rock-salt SrTe (No. 225) by GW (G₀W₀@PBE) → calculated E_g (direct) 3.550 eV; vs lab value: smallest direct gap = 3.6 eV (optical spectroscopy)
AlBNAs (No. 160), biaxially strained by +2.4% in the (10-10) plane by PBE0 → calculated E_g (direct) 1.745 eV